When Ir3Ni3GeSi2 [P-6] (-2.25% biaxial strain in the (0001) plane) is calculated with PBE, the strain perpendicular to the (0001) plane is 2.677 %.
We ran PBEsol on Sn2F3I [Cmcm, no. 63] (uniaxial [100] strain of +0.5%) and found that its volume per atom is 21.8 Å³/atom. Measurements on unstrained Sn2F3I (Cmcm) find a volume of 22.97 Å³/atom (diffraction).
We ran PBE+D3(BJ) on HfZrS4 [P-3m1, no. 164] ((0001) biaxial strain, ε = +4.5%) and found that its strain perpendicular to the (0001) plane is -2.024 %.
We ran LDA on MnZn5O6 [P3m1] (+3% uniaxial strain along [11-20]) and found that its mean density of states in a window of roughly ±0.4 eV centred on EF is 0.059 states/eV per atom, its spin polarisation in the vicinity of the Fermi level is 62.77 % and its highest spin moment of any atom is 4.431 Bohr magnetons.
We ran PBE on Zn3SeTe2 [P3m1, no. 156] and found that its conduction-band effective mass is 0.08 mₑ.
When VW2GeSi5 [I4mm] is calculated with PW91, the mean density of states in a window of roughly ±0.2 eV centred on EF is 0.287 states/eV per atom.
We ran PBE on CuPt-ordered GaAlAs2 [R3m, no. 160] (under an applied pressure of 0.5 GPa) and found that its volume per atom is 23.5 Å³/atom.
When HfZrN2F2 [P-4m2, no. 115] (uniaxial [110] strain of +2%) is calculated with PBEsol, the ⟨ε⊥⟩ is -0.357 %.
When tetragonal PbTiO3 [P4mm] (-2% biaxial strain in the (001) plane) is calculated with PBEsol (remark: doubtful), the low-frequency dielectric constant is 39.9. Measurements on unstrained PbTiO3 (perovskite, P4mm) find a static permittivity of 200 (approximate value).
We ran PBEsol on ZnIn2Se4 [Aem2, no. 39] and found that its E_form is -0.56 eV per atom.
We ran PBE on YPbPO [P4/mmm, no. 123] and found that its elastic stiffness coefficient c13 is 39.74 GPa, its elastic stiffness coefficient c33 is 105.3 GPa, its elastic stiffness coefficient c44 is 29.57 GPa, its Hill-averaged Poisson ratio is 0.268, its longitudinal sound velocity vl (polycrystalline) is 4.380 km/s and its polycrystalline transverse sound velocity is 2.465 km/s.
We ran PBE on CuPt-ordered InGaAs2 [R3m] (-1% biaxial strain in the (0001) plane) (remark: without LO-TO splitting) and found that its highest-frequency Γ mode without LO–TO splitting is 236 cm⁻¹.
When Mg10TlCd [C2, no. 5] is calculated with revTPSS (remark: doubtful: it includes the strain energy of another functional's geometry), the E_form is -0.03 eV per atom.
We ran r2SCAN on Al4Sb3P [P-43m, no. 215] and found that its calculated min. direct gap is 1.256 eV.
When YInGa2O6 [P-3m1] is calculated with HSEsol, the calculated bandgap energy is 3.50 eV.
We ran PET-OMAD-S (machine-learned potential) on YSc2AlN4 [P1, no. 1] (P1-ordered, unlike-pair fraction 58%) and found that its Hill-averaged shear modulus GH is 115.1 GPa, its modulus of elasticity (Hill average) is 282.5 GPa, its highest phonon frequency at q = 0 for the cell used in the calculation is 699.2 cm⁻¹ and its ΔE relative to the Cm ordered structure (54% unlike pairs) is 26.43 meV atom⁻¹.